Simulation summary

[Boltzmann equation in the hybrid HSE06] Ba2LuSbO6 (space group Fm-3m): wave-like tunneling fraction of κ_L at 300 K from the Boltzmann transport equation with HSE06 = 5.81 %, max-to-min anisotropy ratio of the phonon thermal conductivity at 300 K from HSE06 BTE calculations = 1.00, min. principal κ_L (300 K, BTE, HSE06) = 4.82 W/m·K, phonon ⟨Γ/ω⟩ at 300 K (HSE06, BTE) = 2.05 %, average lattice thermal conductivity at 300 K (HSE06) = 4.82 W/m·K
[r2SCAN] LuTiO3F (space group C2/m), no spin: cell volume per atom = 13.1 Å3/atom
[r2SCAN] M'-YTaO4 (space group P2/c): lattice thermal conductivity along the a axis at 300 K from the Boltzmann transport equation with r2SCAN = 7.14 W/m·K, κ_lat,b (300 K, BTE, r2SCAN) = 4.73 W/m·K, lattice thermal conductivity along [001] at 300 K obtained by solving the BTE with r2SCAN force constants = 7.66 W/m·K, phonon mean-free-path at a normalised accumulated thermal conductivity of 0.5 at 300 K (Peierls–Boltzmann equation, r²SCAN) = 22.6 nm, isotope-pure κ_ph at T = 300 K, averaged over directions (BTE, r2SCAN) = 6.54 W/m·K, relative weight of four-phonon processes in the scattering of heat-conducting phonons at 300 K (r2SCAN Boltzmann transport) = 4.2 %
[r2SCAN] Mg2Ga5 (space group I4/mmm): electron-phonon resistivity at 300 K = 16.6 μΩ cm
[r2SCAN] Sc3O2N (space group Immm, no. 71), (105) surface plane: E_vac − E_F = 2.47 eV
[r2SCAN] LaTi4Se8 (space group R-3m): cell volume per atom = 25.1 Å3/atom
[r2SCAN, from the elastic constants] double perovskite ScCa2SbO6: compressional wave speed in the polycrystal = 7.87 km/s, polycrystalline shear wave velocity v_s = 4.50 km/s, Debye characteristic temperature from elastic data = 647 K
[HSE06] ZnCu2SiTe2S2 (space group Fmm2, no. 42), temperature: 300: largest principal value of the lattice thermal conductivity tensor at 300 K (HSE06, phonon BTE) = 4.83 W/m·K, direction-averaged LTC in the isotopically pure limit at 300 K (phonon BTE at the HSE06 level) = 4.27 W/m·K, 4ph share of the total scattering rate of heat-carrying phonons at 300 K (HSE06 phonon BTE) = 15.4 %, phonon mean free path at which the normalized cumulative κ_L reaches 0.5 (BTE with HSE06, T = 300 K) = 88.1 nm, lattice thermal conductivity κ_a at 300 K (Boltzmann transport, HSE06 hybrid functional) = 4.13 W/m·K, lattice thermal conductivity along the b axis at 300 K from the Boltzmann transport equation with HSE06 = 4.83 W/m·K
[rev-vdW-DF2] Sb2OS2 (antimony oxysulfide) (space group P4/nmm, no. 129): cell volume per atom = 20.2 Å3/atom; vs expt.: Sb2OS2 (P-1): volume = 21.36 Å³/atom (diffraction)
[Boltzmann equation in r2SCAN+U, with Na's mass set to 7] Na2Ni3O6 (space group C2/m), temperature: 300, mass of: Na, mass: 7.0 (remark: without scattering by spins): lattice thermal conductivity along the b axis at 300 K (BTE, r2SCAN+U) with the atomic mass of one element modified = 24.76 W/m·K, κ_ph ∥ c (300 K, phonon BTE, r2SCAN+U, mass of one atomic species changed) = 6.53 W/m·K
[r2SCAN] Cu13Pd3 (space group P4/mmm, no. 123), (100) surface plane: E_surf = 1.74 J/m2
[r2SCAN+U, with HSE06's ε∞] CrTiO4H (space group Pmc2_1, no. 26): maximum electromechanical coupling coefficient k_t² = 0.4 %, maximum longitudinal piezoelectric voltage coefficient = 26.2 mV m/N, maximum energy harvesting figure of merit e31,f²/ε = 1.7 GPa, maximum thickness-shear mode (TSM) coupling k² = 0.9 %
[r2SCAN+D4] CuSbS3 (space group R-3, no. 148): cell volume per atom = 20.8 Å3/atom
[r2SCAN+U] W2ZnCuO8 (space group P1, no. 1): r2SCAN+U BTE phonon MFP at 50% thermal conductivity accumulation at 300 K = 21.1 nm, four-phonon contribution to the total scattering rate of heat-carrying phonons at 300 K (BTE, r2SCAN+U) = 9.6 %
[r2SCAN, at 300 K with vibrations] Mn3Co20B6 (space group Fm-3m): r2SCAN volume at 300 K including vibrational effects = 9.94 Å3/atom
[Meep, on r2SCAN] Cd3K2GeAs4 (space group P-3m1, no. 164): dense-line contrast of the mask = 93.1 %, mask ΔBF between two pitches = 12.0 nm
[r2SCAN] perovskite holmium chromite, (301) surface plane (remark: may be polar): E_surf = 1.95 J/m2
[PBEsol] B1 titanium carbide: phonon contribution to the resistivity at T = 300 K along the best-conducting axis = 12.50 μΩ cm, ratio of the largest to the smallest principal resistivity = 1.00, resistivity due to phonon scattering at 77 K, calculated with Ziman's formula = 0.42 μΩ cm, temperature coefficient of the phonon-limited resistivity at 300 K = 0.565 % per K, Drude transport lifetime τ_tr at T = 300 K = 30.3 fs, DFT-PBEsol intraband plasma frequency = 3.59 eV
[HSE06] Rb2Pb4O7 (space group P-1), temperature: 300: lattice thermal cond. κ_latt ∥ c (T = 300 K, HSE06, Boltzmann eq.) = 1.01 W/m·K
[PBEsol] TlHgAc (space group P6_3mc, no. 186): bulk elastic modulus = 55 GPa
[r2SCAN] MgLa2GeO6 (space group R-3, no. 148): highest principal lattice thermal conductivity (LTC) at 300 K from an r2SCAN phonon BTE calculation = 3.80 W/m·K
[r2SCAN+rVV10] In3Ba7O2 (space group I4/mmm, no. 139), wavelength: 555, thickness: 200: smallest principal plasma frequency ħω_p = 0.42 eV, plasma frequency anisotropy ω_p,mid/ω_p,max along the principal axes = 1, R(555 nm) = 36 %, plasmonic quality factor −ε_1/ε_2 at 555 nm = 0.00, lightness L* = 65.7, a* value = -4
[r2SCAN] Sr2FeC2N2 (space group Ibam, no. 72): shear elastic modulus = 48 GPa, Young's modulus E = 126 GPa
[Boltzmann equation in the hybrid HSE06] Mg2Ge3O8 (space group P6_3mc, no. 186): wave-like tunneling fraction of κ_L at 300 K from the Boltzmann transport equation with HSE06 = 4.12 %, maximum-to-minimum directional phonon thermal conductivity ratio at 300 K from HSE06 = 1.63, lowest principal lattice thermal conductivity κ_lat at T = 300 K with the HSE06 hybrid functional = 9.63 W/m·K, mode-averaged phonon linewidth normalized by frequency at 300 K with the HSE06 hybrid functional = 1.4 %, orientationally averaged κ_ph at T = 300 K from the BTE with HSE06 force constants = 13.68 W/m·K